First-principles data

At the DFT-HSE06 level, silver indium telluride (space group P-4m2, No. 115) shows a theoretical minimum direct band gap of 0.68 eV, a volumetric mass density of 5.81 g/cm³ and a formation energy with respect to competing phases of 11 meV atom⁻¹. Measurements on AgInTe2 (I-42d) find a smallest direct gap of 1.12 eV (300 K, absorption). Measurements on AgInTe2 (chalcopyrite, I-42d) find a density of 6.08 g/cm³.
According to DFT-r2SCAN, Na2Ba2O6 (space group I2_13, No. 199) has a theoretical minimum direct band gap of 3.64 eV.
At the DFT-HSE06 level, LiGeTaO5 (space group C2/c, No. 15) shows a theoretical minimum direct band gap of 5.50 eV.
At the DFT-HSE06 level, ZrNCl (space group R-3m) shows a theoretical minimum direct band gap of 3.18 eV. In the lab, it shows a smallest direct gap of 3.4 eV (at an unstated temperature, by optical absorption).